Q: What does r²SCAN give for Rb3W2Si2N8 in P-4m2?
A: The bulk modulus is 124 GPa.

Q: What does GGA-PBEsol give for calcium magnesium silicide in Pnma, #62?
A: The bulk modulus is 53 GPa.

Q: What does r2SCAN+rVV10 give for SrInSnBr$_5$ in P2$_1$/c, #14?
A: The bulk modulus is 25 GPa.

Q: What does r²SCAN give for LaNi$_4$B in P6/mmm, #191?
A: The bulk modulus is 155 GPa.

Task: estimate the r2SCAN+rVV10 result for calcium strontium orthosilicate in P2$_1$/c, #14.
Answer: bulk modulus 99 GPa

Q: What does r2SCAN+rVV10 give for Sr$_2$BeO$_3$ in Cmce, #64?
A: The bulk modulus is 111 GPa.

Q: What does r²SCAN give for Tl$_2$WO$_6$ in P321, #150?
A: The bulk modulus is 135 GPa.

Task: estimate the r²SCAN result for Ti$_6$O$_{11}$ in C2/m, #12.
Answer: bulk modulus 152 GPa

Q: What does r²SCAN give for Zr2ZnGa5 in I4/mmm?
A: The bulk modulus is 109 GPa.

Q: What does r2SCAN+D4 give for Pt$_2$Bi$_3$Br$_2$ in R-3m, #166?
A: The bulk modulus is 33 GPa.

Task: estimate the r²SCAN result for ScZr$_3$C$_4$ in R-3m, #166.
Answer: bulk modulus 208 GPa

Task: estimate the r²SCAN result for FeCo3Si8 in Pm-3m.
Answer: bulk modulus 196 GPa

When AlPO4 (Cmcm) is measured, the bulk modulus is 118 GPa.
Q: What does r²SCAN give for CrVO4-type aluminum phosphate?
A: The bulk modulus is 135 GPa.

Task: estimate the r²SCAN result for Mg$_2$CoNiIr$_2$ in Cmcm, #63.
Answer: bulk modulus 167 GPa

Q: What does r²SCAN give for YV$_7$S$_{14}$ in P-3, #147?
A: The bulk modulus is 47 GPa.

Task: estimate the r²SCAN result for Hf$_2$Zr$_6$N in P-3m1, #164.
Answer: bulk modulus 112 GPa

Q: What does r2SCAN+rVV10 give for Cs$_5$La$_6$CuSe$_{12}$ in P321, #150?
A: The bulk modulus is 26 GPa.

Q: What does r2SCAN+D4 give for TaNi5Te2 in I4/mmm?
A: The bulk modulus is 51 GPa.

Q: What does r2SCAN+U give for Mg$_4$TiV$_3$P$_{16}$O$_{48}$ in P-1, #2?
A: The bulk modulus is 66 GPa.

Q: What does GGA-PBEsol give for TaW$_2$MoN$_6$ in Cmcm, #63?
A: The bulk modulus is 260 GPa.

Task: estimate the r2SCAN+rVV10 result for AgCd$_4$InTe$_2$Se$_4$ in C2, #5.
Answer: bulk modulus 49 GPa

Q: What does r2SCAN+rVV10 give for BeCrO4 in P3121?
A: The bulk modulus is 29 GPa.

Q: What does r²SCAN give for HfRe$_3$N$_6$ in P6$_3$/mcm, #193?
A: The bulk modulus is 246 GPa.

Task: estimate the GGA-PBEsol result for Nb$_4$CN$_2$ in I4/mmm, #139.
Answer: bulk modulus 286 GPa

Q: What does r²SCAN give for antiperovskite PtCu$_3$N?
A: The bulk modulus is 198 GPa.

Q: What does GGA-PBEsol give for UCr$_4$C$_4$ in I4/m, #87?
A: The bulk modulus is 249 GPa.

Task: estimate the r²SCAN result for KBa$_7$Sr$_7$Gd(O$_2$)$_{16}$ in P1, #1.
Answer: bulk modulus 75 GPa

Q: What does r²SCAN give for magnesium dimolybdate in P2$_1$/c, #14?
A: The bulk modulus is 32 GPa.

Task: estimate the r²SCAN result for LiMnTa$_2$O$_6$ in R3, #146.
Answer: bulk modulus 161 GPa

Q: What does r²SCAN give for Hf$_5$Si$_4$ in P4$_1$2$_1$2, #92?
A: The bulk modulus is 153 GPa.

Task: estimate the r²SCAN result for BiTa$_3$O$_9$ in P2$_1$/m, #11.
Answer: bulk modulus 121 GPa

Task: estimate the r2SCAN+rVV10 result for PdHfF$_8$ in C2/m, #12.
Answer: bulk modulus 39 GPa